magnesite (MgCO3): calculated and measured properties

Formation energy: calculated: HSEsol -2.196 eV/atom; MACE-MPA-0 (a learned potential that was trained on PBE), at its own relaxed structure and not DFT's -1.977 eV/atom; revPBE+D3 -2.012 eV/atom; PET-OMat (a learned potential that was trained on PBE), at its own relaxed structure and not DFT's -2.03 eV/atom; PBE -2.031 eV/atom; rev-vdW-DF2 -2.175 eV/atom; PBEsol -2.144 eV/atom; HSE06+D3 -2.168 eV/atom; r2SCAN -2.211 eV/atom; HSE06 -2.117 eV/atom; PBE0 -2.125 eV/atom; LAK -2.237 eV/atom; revPBE -1.893 eV/atom; optB88-vdW -2.244 eV/atom | experiment: -1095.8 kJ/mol, or -2.2714 eV/atom (formation enthalpy, magnesite, 298.15 K)
Highest zone-center phonon (calculated without LO-TO splitting): calculated: r2SCAN 1458 cm⁻¹; PBE 1416 cm⁻¹; r2SCAN+D3(BJ)-ATM 1462 cm⁻¹; PET-OMAD-S (machine-learned potential) 1434 cm⁻¹; RPBE 1405 cm⁻¹; PBEsol 1448 cm⁻¹; PET-MAD-S 1.6 (machine-learned potential) 1441 cm⁻¹; HSE06 1497 cm⁻¹; MACE-MPA-0 (machine-learned potential) 1400 cm⁻¹ | experiment: 1446 cm⁻¹ (single crystal, Raman)
Lattice constant c: calculated: revPBE 15.49 Å; RPBE 15.57 Å; vdW-DF2 15.28 Å; PBE 15.18 Å; rVV10 15.04 Å; PBE+D3 15.02 Å; HSE06 15.07 Å; vdW-DF-cx 14.97 Å; PBE0 15.05 Å; PBEsol 14.88 Å; revTPSS 15.01 Å; AM05 15.07 Å; r2SCAN 14.89 Å; LDA 14.59 Å | experiment: 15.019 Å (297 K, diffraction); 15.015 Å (magnesite); 15.013 Å (magnesite, single crystal, natural crystal)
C11: calculated: r2SCANh 274 GPa; vdW-DF-cx 249 GPa; AM05 243 GPa; HSE06+D3 274 GPa; PBE 236 GPa; PBE0 260 GPa; vdW-DF3-opt2 258 GPa; r2SCAN+rVV10 277 GPa; PBE+D3 248 GPa; HSE06 260 GPa; LAK 277 GPa; PBEsol 257.6 GPa; r2SCAN 269 GPa; LDA 280 GPa | experiment: 259 GPa (magnesite, 298 K); 260.3 GPa (Brillouin spectroscopy)
Static dielectric constant: calculated: r2SCAN+D3(BJ)-ATM 6.448; B3LYP 6.89; r2SCAN 6.521; revPBE+D3 6.94; PBE 7.041; LDA 6.59; HSE06+D3 6.48; r2SCANh 6.42; PBE+D3 6.96; RPBE 7.78; PBE0 6.71; r2SCAN+rVV10 6.42; PBEsol 6.752; HSE06 6.7 | experiment: 8.1 (298 K); 6.61 (powder, coaxial line at 900 MHz)
Density: calculated: r2SCAN+U 3.02 g/cm³; PBE0 3 g/cm³; r2SCAN0 3.07 g/cm³; r2SCAN 3.02 g/cm³; r2SCAN+rVV10 3.05 g/cm³; PBE 2.912 g/cm³; PBEsol 3.016 g/cm³; rev-vdW-DF2 2.97 g/cm³; HSE06 3 g/cm³ | experiment: 3 g/cm³ (magnesite, specific gravity); 2.96 g/cm³ (hexagonal, 293 K)